Crystal & Space group & Method & Remark & Result & lab value \\
\hline
C16H10BrNO2 & P-1 & r2SCAN+rVV10 & - & elastic shear modulus 5.3 GPa; Young's modulus 13.7 GPa; ν 0.30; ρ 1.70 g/cm^3; inverse volume compressibility 10.2 GPa; A$_{U}$ 3.4 & - \\
Br$_{9}$Nb$_{3}$Tl$_{2}$ & C2/m, #12 & r2SCAN+rVV10 & - & calculated spin-orbit-corrected direct band-gap energy 1.11 eV & - \\
LaPuN3 & P-1 & r2SCAN & - & hole band mass in a direction inclined at 5° to [001] 2.0 m0; hole effective mass at 15° from [11$\bar{1}$] 3.2 m0; hole effective mass at 13° from [1$\bar{1}$0] 4.1 m0 & - \\
Al9CrO12(BO3)2 & P1 & r2SCAN+U shifted to the HSE06 gap & - & 589 nm index of refraction with vibration direction nearly normal to (001) 1.60; 589 nm refractive index along an indicatrix axis inclined at 11° to b 1.61; refractive index at 589 nm in a direction 14° from the a axis 1.63 & - \\
Ca$_{3}$InIr & Fmmm, #69 & r2SCAN & - & E$_{form}$ -0.41 eV/atom & - \\
CaPd$_{4}$Y$_{3}$ & P4/mmm, #123 & r2SCAN & - & bulk modulus 85 GPa & - \\
AgO$_{6}$Pm$_{3}$ & P$\bar{1}$, #2 & r2SCAN & - & energy separation between the two highest valence bands 0.06 eV & - \\
Ni6Rh2Zn & C2/m & r2SCAN & - & E$_{form}$ -0.06 eV/atom & - \\
ZrCu6Zn6 & Immm & r2SCAN & - & calculated bandgap 0.00 eV & - \\
Cl$_{6}$NaPuSn & P$\bar{3}$1c, #163 & r2SCAN+rVV10 & - & total magnetic moment per atom 0.56 μB/atom & - \\
Pd$_{3}$Pt$_{3}$Y$_{2}$ & Pmmm, #47 & r2SCAN & - & average Bader charge of Y 1.77 e; average Bader charge of Pd -0.41 e; average Bader charge of Pt -0.77 e & - \\
Ba$_{2}$In$_{3}$MgSn$_{4}$ & P$\bar{4}$m2, #115 & r2SCAN & - & barium electric field gradient (V$_{zz}$) 0.62 ×10²¹ V/m²; asymmetry parameter of the electric field gradient at Ba 0.98; magnitude of the Ba quadrupole coupling constant 3.52 MHz; frequency of the uppermost Ba NQR line 2.02 MHz; magnesium electric field gradient (V$_{zz}$) -0.08 ×10²¹ V/m²; asymmetry parameter of the electric field gradient at Mg 0.00 & - \\
SrMg9Al2 & I41/amd & r2SCAN & - & magnitude of the Al quadrupole coupling constant 3.61 MHz; frequency of the uppermost Al NQR line 0.956 MHz & - \\
Y2Ag7 & Cmcm & r2SCAN & - & 450 nm reflectance 53 %; 550 nm reflectance 61 %; 633 nm reflectance 65 %; 650 nm reflectance 65 % & - \\
Rh5AuZn6 & Immm & r2SCAN & - & width of the photon-energy range with hyperbolic dispersion 0.00 eV; mean imaginary part of the interband dielectric function from 800 to 2500 nm 21 & - \\
B$_{2}$TiV$_{2}$ & P4/mbm, #127 & r2SCAN & - & resistivity–mean free path product along the worst axis 11.1 ×10⁻¹⁶ Ω m² & - \\
Na2Ho2B2TeO10 & P21/c & r2SCAN & - & n-type DOS effective mass 0.69 m0; effective density of states at the conduction band edge at 300 K 1.4e+19 cm^-3; spacing of the two lowest CBs 0.61 eV; m$_{h}$ 15 m0; density of states effective mass of holes 18 m0; N$_{V}$ (300 K) 1.9e+21 cm^-3 & - \\
Se$_{5}$TeY$_{5}$ & C2/m, #12 & r2SCAN+rVV10 & - & 450 nm reflectance 16 %; 550 nm reflectance 8 %; 633 nm reflectance 11 %; 650 nm reflectance 14 % & - \\
CrNi6Al & P4/mmm & r2SCAN & - & d ln M/d ln V 2.68; inverse volume compressibility 199 GPa & - \\
C$_{6}$H$_{3}$F$_{3}$ & C2/c, #15 & r2SCAN+rVV10 & - & C$_{44}$ 0.1 GPa; C$_{55}$ 3.0 GPa; C$_{66}$ 11.1 GPa; C$_{15}$ 3.8 GPa; C$_{25}$ 1.4 GPa; C$_{35}$ -1.7 GPa & - \\
C$_{9}$H$_{4}$CoN$_{2}$O$_{4}$ & P2$_{1}$/c, #14 & r2SCAN+rVV10 & - & average QTAIM atomic volume of Co 10.9 Å3; average QTAIM atomic volume of C 8.5 Å3; average QTAIM atomic volume of O 14.9 Å3; average QTAIM atomic volume of N 14.3 Å3; average QTAIM atomic volume of H 4.3 Å3 & - \\
fibrous red phosphorus & P$\bar{1}$, #2 & r2SCAN+rVV10 & - & atomic volume 22.2 Å³/atom & P (Cmce): volume 19.03 Å³/atom (293 K, diffraction) \\
PS$_{4}$Sc$_{8}$Se$_{3}$ & R$\bar{3}$m, #166 & r2SCAN & - & plasma energy ħω_p 3.67 eV; Fermi-surface rms average of v$_{F}$ 4.65 ×10⁵ m/s; product of resistivity and mean free path 18.3 ×10⁻¹⁶ Ω m²; smallest principal plasma frequency 3.55 eV; maximum Drude plasma frequency 3.73 eV; ρλ along the most favorable axis 17.8 ×10⁻¹⁶ Ω m² & - \\
Ir$_{5}$Mg$_{3}$Si$_{2}$ & P4/mbm, #127 & r2SCAN & metallic, and in good metals electrons carry most of the heat & bulk-to-shear modulus ratio 2.56; P-wave velocity V$_{P}$ 4.72 km/s; sound velocity v$_{T}$ (shear mode) 2.39 km/s; v$_{m}$ 2.68 km/s; Debye temperature 324 K; κ$_{ph}$,min 0.87 W/m·K & - \\
CoGe$_{2}$Pt & Pmc2$_{1}$, #26 & r2SCAN & - & ħω_p (intraband, unscreened) 3.52 eV; smallest eigenvalue of the unscreened plasma frequency tensor 2.48 eV; lowest bulk plasmon energy 19.53 eV; solar absorptance α$_{s}$ (opaque) 49 %; daylight transmittance of a 10 nm film 20 %; width of the photon-energy range with hyperbolic dispersion 0.12 eV & - \\
C16H12N8Zn & C2/c & HSE06 & - & calculated bandgap 4.85 eV & - \\
SnTe$_{8}$V$_{4}$ & F$\bar{4}$3m, #216 & HSE06 & - & calculated bandgap 0.00 eV & - \\
lithium scandate & I4$_{1}$/amd, #141 & r2SCAN & - & n-type DOS effective mass 0.88 m0; effective density of states at the conduction band edge at 300 K 2.1e+19 cm^-3; spacing of the two lowest CBs 0.78 eV; m$_{h}$ 1.6 m0; density of states effective mass of holes 5.4 m0; N$_{V}$ (300 K) 3.2e+20 cm^-3 & - \\
F$_{3}$Ge & R$\bar{3}$, #148 & r2SCAN & - & C$_{11}$ 38.2 GPa; C$_{12}$ -1.6 GPa; C$_{13}$ 19.8 GPa; C$_{33}$ 54.4 GPa; C$_{44}$ 31.6 GPa; C$_{14}$ -15.9 GPa & - \\
MgMoPt$_{6}$ & P4/mmm, #123 & r2SCAN & - & E$_{form}$ -0.48 eV/atom & - \\
Sc3Fe7Ga2 & R-3m & r2SCAN & - & Ga local moment -0.12 μ_B & - \\
K3Ho3ZrS8 & R-3m & r2SCAN+rVV10 & - & average Bader charge of K 0.82 e; average Bader charge of Ho 1.97 e; average Bader charge of Zr 2.24 e; average Bader charge of S -1.32 e & - \\